Computed values

* TaPd3Au (space group C2/m): r2SCAN absolute value of eQV_zz/h at the gold nucleus 111 MHz, highest-frequency Au NQR line 60.9 MHz
* Ba5In4Te4S7 (space group Imm2), electrons: HSE06 with spin–orbit coupling thermopower S with 1e+18 carriers/cm³ at 300 K -319 μV/K, thermopower S with 1e+19 carriers/cm³ at 300 K -142 μV/K, thermopower S with 1e+20 carriers/cm³ at 300 K -50 μV/K
* MnRuAs2 (space group Pmn21): r²SCAN with spin–orbit coupling orbital moment per Mn atom (M ∥ c) 0.028 μB, orbital contribution to the Mn magnetic moment with spins oriented along the a axis 0.032 μB
* RuPSe (space group P21/c), iodine substitutional on selenium: DD-RSH-CAM trap level E_t − E_v (+1/0) 0.30 eV, trap depth E_c − E_t (+1/0) 0.33 eV, trap level E_t − E_v (0/-1) 0.44 eV, trap depth E_c − E_t (0/-1) 0.18 eV
* BaYAu2Sb2 (space group P-3m1), 197Au Mössbauer spectrum: r²SCAN+rVV10 Mössbauer quadrupole splitting of gold 2.73 mm/s, V_zz(Au) 25.7 ×10²¹ V/m², (V_xx − V_yy)/V_zz at the Au site 0.00
* yttrium titanium tantalum oxide (YTiTaO6) (space group P21/c): r2SCAN polaron-renormalized hole effective mass 7.1 mₑ
* AgZnInTe3 (space group Cm): r²SCAN+rVV10 rms vibrational amplitude of Ag in the a direction at 298 K 0.174 angstrom, r.m.s. amplitude of vibration of silver parallel to the b axis at 298 K 0.180 angstrom, r.m.s. amplitude of thermal vibration of Ag along the c-axis at T = 298 K 0.177 angstrom, rms vibrational amplitude of Zn in the a direction at 298 K 0.135 angstrom, r.m.s. amplitude of vibration of zinc parallel to the b axis at 298 K 0.144 angstrom, r.m.s. amplitude of thermal vibration of Zn along the c-axis at T = 298 K 0.145 angstrom
* Bi4GeSe7 (space group P-3m1), holes: HSE06 with spin–orbit coupling thermopower S with 1e+18 carriers/cm³ at 600 K 92 μV/K
* alpha-Y2TiO5, titanium self-interstitial, Δμ at the growth limit of lowest defect ΔH_f: r²SCAN with HSE06 band edges (remark: further charges may be stable) midgap formation energy -0.97 eV
* TiCoNiPt (space group Pmmm): r2SCAN (V_xx − V_yy)/V_zz at the Ni site 0.00
* ZnSnAs2(101) (I-42d) grown on AgGaSe2(101) (I-42d): r²SCAN+rVV10 (remark: this method missed its lab check) VBO (film − the substrate) 0.38 eV, CBO (film − the substrate) -0.16 eV
* YSc2Hf (space group C2/m): r2SCAN V_zz(Y) 4.93 ×10²¹ V/m², (V_xx − V_yy)/V_zz at the Y site 0.36, V_zz(Hf) 7.63 ×10²¹ V/m², (V_xx − V_yy)/V_zz at the Hf site 0.63, absolute value of eQV_zz/h at the hafnium nucleus 622 MHz, highest-frequency Hf NQR line 128 MHz
* Bi3ScO6 (space group R-3), bismuth on the scandium site, Wyckoff position 3a at (0, 0, 0), chemical potentials most favourable to the defect: r²SCAN with HSE06 band edges (remark: further charges may be stable) defect formation energy at the valence band maximum (q = +1) -0.21 eV, defect formation energy at the valence band maximum (q = 0) 0.90 eV
* ScAuSi (space group Pnma): r2SCAN absolute value of eQV_zz/h at the gold nucleus 176 MHz, highest-frequency Au NQR line 92.2 MHz
* Ge7Si25 (space group P1): r²SCAN with spin–orbit coupling (remark: The undoped crystal's own electrons and holes change the coefficient by 10 μV/K or more up to 10¹⁸ per cm³ at 600 K and up to 10¹⁹ at 900 K, and the second set's often at heavier doping and lower temperature too. Those values hang on the gap, and on giving electrons and holes the same relaxation time. r2SCAN usually makes a gap too narrow. HSE06 gives these bands a gap of 1.03 eV) 300 K intrinsic carrier concentration 3.6e+13 per cm³
* VRhIr (space group Cmcm), 193Ir Mössbauer spectrum: r2SCAN Mössbauer quadrupole splitting of iridium 1.34 mm/s, V_zz(Ir) 7.64 ×10²¹ V/m², (V_xx − V_yy)/V_zz at the Ir site 0.93
* Zn2Cr3O8 (space group P-1): r²SCAN with spin–orbit coupling MAE density 0.26 MJ/m³, magnetocrystalline anisotropy energy 0.075 meV per magnetic atom, anisotropy field 1.3 T, κ (magnetic hardness) 1.13, BH_max limit 52 kJ/m³
* pyrite-type ruthenium ditelluride, tellurium vacancy: HSE06 trap level E_t − E_v (+2/+1) 0.32 eV, trap depth E_c − E_t (+2/+1) 0.42 eV, trap level E_t − E_v (+1/0) 0.53 eV, trap depth E_c − E_t (+1/0) 0.20 eV
* BaMo3O10 (space group P21/c), La on Ba's site, in the growth that favours it most: r²SCAN with HSE06 band edges (remark: further charges may be stable) midgap formation energy -0.25 eV
* β-titanium phosphate dihydrogen phosphate: r²SCAN+rVV10 rms vibrational amplitude of P in the a direction at 298 K 0.071 angstrom, r.m.s. amplitude of vibration of phosphorus parallel to the b axis at 298 K 0.091 angstrom, r.m.s. amplitude of thermal vibration of P along the c-axis at T = 298 K 0.079 angstrom, rms vibrational amplitude of O in the a direction at 298 K 0.107 angstrom, r.m.s. amplitude of vibration of oxygen parallel to the b axis at 298 K 0.129 angstrom, r.m.s. amplitude of thermal vibration of O along the c-axis at T = 298 K 0.110 angstrom
* 6H-cadmium diiodide (space group P3m1), holes: HSE06 with spin–orbit coupling thermopower S with 1e+18 carriers/cm³ at 900 K 757 μV/K, thermopower S with 1e+19 carriers/cm³ at 900 K 559 μV/K, thermopower S with 1e+20 carriers/cm³ at 900 K 364 μV/K, thermopower S with 1e+21 carriers/cm³ at 900 K 182 μV/K
* Ba3Hf2O7 (space group I4/mmm), niobium substitutional on hafnium, Δμ at the growth limit of lowest defect ΔH_f: r²SCAN with HSE06 band edges (remark: further charges may be stable) defect formation energy at the valence band maximum (q = +1) -3.73 eV, defect formation energy at the valence band maximum (q = 0) 0.35 eV, defect formation energy at the valence band maximum (q = -1) 5.00 eV, defect formation energy at the valence band maximum (q = -2) 9.91 eV
* La2Cu3AuGa4 (space group P-4m2): r2SCAN absolute value of eQV_zz/h at the gold nucleus 74.0 MHz, highest-frequency Au NQR line 37.0 MHz
* α-germanium(II) telluride: r2SCAN aggregate shear modulus 23.9 GPa, polycrystalline elastic modulus E 57.3 GPa, polycrystalline Poisson's ratio ν 0.198, elastic modulus C11 92.3 GPa, elastic modulus C12 19.5 GPa, elastic modulus C13 17.7 GPa; vs expt.: shear modulus = 23.4 GPa (ultrasonic pulse-echo time of flight), Young's modulus = 58.5 GPa (rhombohedral, ceramic, 300 K, derived from ultrasonic sound velocities), Poisson's ratio = 0.27 (resonant ultrasound spectroscopy at room temperature)
* Hf2(CN2)N2 (space group P-3m1), niobium substitutional on hafnium, Δμ from equilibrium with the host's decomposition products: r²SCAN with HSE06 band edges defect formation energy at the valence band maximum (q = +1) -1.46 eV, defect formation energy at the valence band maximum (q = 0) 1.41 eV, defect formation energy at the valence band maximum (q = -1) 4.48 eV, defect formation energy at the valence band maximum (q = -3) 11.40 eV
* V6PtAl5 (space group Immm): r2SCAN V_zz(Pt) -21.5 ×10²¹ V/m², (V_xx − V_yy)/V_zz at the Pt site 0.34
* V4Mn3Ir (space group Pmmm), 193Ir Mössbauer spectrum: r2SCAN Mössbauer quadrupole splitting of iridium 1.64 mm/s, V_zz(Ir) 10.2 ×10²¹ V/m², (V_xx − V_yy)/V_zz at the Ir site 0.49
* Co3Ni2Ir2 (space group C2/m): r2SCAN absolute value of eQV_zz/h at the iridium nucleus 133 MHz, highest-frequency Ir NQR line 74.4 MHz
* Zr2Ir2Zn (space group Immm), 193Ir Mössbauer spectrum: r2SCAN Mössbauer quadrupole splitting of iridium 4.98 mm/s, V_zz(Ir) 29.0 ×10²¹ V/m², (V_xx − V_yy)/V_zz at the Ir site 0.86
* α-zinc metaphosphate, carbon substitutional on oxygen, Wyckoff site 8f, x = 0.15, y = 0.26, z = 0.19: r²SCAN with HSE06 band edges trap level E_t − E_v (+4/+2) 1.25 eV, trap depth E_c − E_t (+4/+2) 5.83 eV, trap level E_t − E_v (+2/+1) 2.23 eV, trap level E_t − E_v (-1/-2) 4.33 eV, trap depth E_c − E_t (-1/-2) 2.75 eV
* ScZn2Sn (space group P4/mmm), neutral tin vacancy, Sn-rich limit: r2SCAN defect formation energy (no ionic relaxation) 2.19 eV
* NaRhZrO4 (space group Imma), Rh on Na's site: HSE06 trap level E_t − E_v (-1/-2) 2.40 eV, trap depth E_c − E_t (-1/-2) 0.68 eV